compound & symmetry & system & method & volume [Å³/atom] & experiment \\
\hline
IrIn$_{6}$O$_{12}$ & R$\bar{3}$, #148 & uniaxial [0001] strain of +1% & MACE-MPA-0+D3(BJ) (machine-learned potential) & 12.6 & - \\
L10 NiFe & P4/mmm, #123 & - & r²SCAN & 11.2 & volume = 11.49 Å³/atom (diffraction) \\
KNa$_{2}$YCl$_{6}$ & R3, #146 & (0001) in-plane biaxial strain of +3% & r²SCAN & 28.8 & - \\
Ba$_{2}$SrBr$_{6}$ & P$\bar{6}$2m, #189 & - & r²SCAN & 32.7 & - \\